First-principles data

Experiment gives TiAl3 (D0_22, I4/mmm) a Young's modulus of 215.7 GPa. Experiment gives TiAl3 (tI8, I4/mmm) a shear modulus of 93 GPa (polycrystal, average of single-crystal constants). Experiment gives TiAl3 (I4/mmm) a Poisson's ratio of 0.16 (single crystal). TiAl3 (Pmmm) was studied in DFT (PBEsol), where its N(E) within ~0.2 eV of E_F equals 0.544 states/eV per atom, its Voigt–Reuss–Hill shear modulus equals 73.32 GPa, its VRH Young's modulus equals 178.0 GPa, its ν (Hill average) equals 0.214, its polycrystalline longitudinal sound velocity equals 7.754 km/s and its polycrystalline transverse sound velocity equals 4.677 km/s.

Sn2Cd3SeTe4 (R-3m) was studied in r2SCAN+rVV10 (remark: doubtful), where its N(E) within ~0.2 eV of E_F equals 0.173 states/eV per atom.

tetragonal Ti2FeIr2PtAl2 (P-4m2, no. 115) was studied in HSE06 hybrid DFT, where its N(E) within ~0.2 eV of E_F equals 0.191 states/eV per atom, its spin polarization around the Fermi energy equals 40.80 %, its Voigt–Reuss–Hill shear modulus equals 106.9 GPa, its VRH Young's modulus equals 262.2 GPa, its c11 equals 240.8 GPa and its c12 equals 53.51 GPa.

trigonal Hf2VSe4Te2 (P3m1, no. 156) was studied in MGGAC, where its N(E) within ~0.2 eV of E_F equals 0.235 states/eV per atom, its spin polarization around the Fermi energy equals 64.17 % and its largest atomic spin magnetic moment equals 1.718 μ_B.

Within r2SCAN+rVV10, Ge2MnSe4 (R-3m) (at 2 GPa) is found to have a N(E) within ~0.2 eV of E_F of 0.380 states/eV per atom, a spin polarization around the Fermi energy of 48.59 % and a largest atomic spin magnetic moment of 3.921 μ_B.

tetragonal Y3Rh2Ag (P4/mmm, no. 123) (keeping the Sc3Rh2Ag lattice) was studied in DFT (PBEsol), where its N(E) within ~0.2 eV of E_F equals 0.570 states/eV per atom, its isotropically averaged Drude plasma energy equals 5.170 eV, its bare in-plane plasma frequency ω_p,ab equals 5.475 eV, its free-carrier plasma energy in the c direction equals 4.496 eV, its directionally averaged resistivity–mean free path product equals 10.83 10⁻¹⁶ Ω m² and its basal-plane ρλ equals 9.262 10⁻¹⁶ Ω m².

Within DFT-LDA, Rh3Zn2Sb (P-3m1) (+2% uniaxial strain along [11-20]) is found to have a N(E) within ~0.2 eV of E_F of 0.562 states/eV per atom.

Within DFT (PBEsol), orthorhombic Ta4Nb4MnFe (Cmmm, no. 65) (+2.4% uniaxial deformation along [010]) is found to have a N(E) within ~0.2 eV of E_F of 0.761 states/eV per atom and a longitudinal stress in uniaxial tension (+) or compression (−) of 5.832 GPa.

tetragonal Ta3VMo2 (P4/mmm, no. 123) was studied in r2SCAN meta-GGA, where its N(E) within ~0.2 eV of E_F equals 1.035 states/eV per atom, its isotropically averaged Drude plasma energy equals 6.765 eV, its bare in-plane plasma frequency ω_p,ab equals 7.255 eV, its free-carrier plasma energy in the c direction equals 5.657 eV, its directionally averaged resistivity–mean free path product equals 6.340 10⁻¹⁶ Ω m² and its basal-plane ρλ equals 5.480 10⁻¹⁶ Ω m².

orthorhombic Hf3TaN4 (Pmm2, no. 25) (+1.5% uniaxial deformation along [100]) was studied in r2SCAN+D3(BJ)-ATM, where its N(E) within ~0.2 eV of E_F equals 0.303 states/eV per atom, its elastic strain energy equals 4.050 meV per atom and its longitudinal stress in uniaxial tension (+) or compression (−) equals 7.541 GPa.

tetragonal Sc3Cu2Zn (P4/mmm, no. 123) (-1% uniaxial deformation along [110]) was studied in r2SCAN meta-GGA, where its N(E) within ~0.2 eV of E_F equals 0.627 states/eV per atom, its elastic strain energy equals 0.537 meV per atom and its longitudinal stress in uniaxial tension (+) or compression (−) equals -1.251 GPa.

cubic ZnLa3O (Pm-3m, no. 221) (keeping the MgLa3O lattice) was studied in HSE12s (remark: doubtful), where its N(E) within ~0.2 eV of E_F equals 0.604 states/eV per atom.

Within OFR2, orthorhombic SrAgIn (Imm2, no. 44) is found to have a N(E) within ~0.2 eV of E_F of 0.550 states/eV per atom.

β-Sn (I4_1/amd, no. 141) (-1% uniaxial deformation along [001]) was studied in DFT-LDA, where its N(E) within ~0.2 eV of E_F equals 0.487 states/eV per atom, its Fermi velocity averaged over the Fermi surface equals 12.53 10⁵ m/s, its elastic strain energy equals 0.680 meV per atom and its longitudinal stress in uniaxial tension (+) or compression (−) equals -0.774 GPa.

cubic Sc6Al2CN (Fm-3m, no. 225) (+1.2% uniaxial deformation along [111]) was studied in HSE06 hybrid DFT, where its N(E) within ~0.2 eV of E_F equals 0.263 states/eV per atom.

Within r2SCAN meta-GGA, tetragonal TiIrRhPb (I-4m2, no. 119) is found to have a N(E) within ~0.2 eV of E_F of 0.383 states/eV per atom and a Fermi velocity averaged over the Fermi surface of 2.550 10⁵ m/s.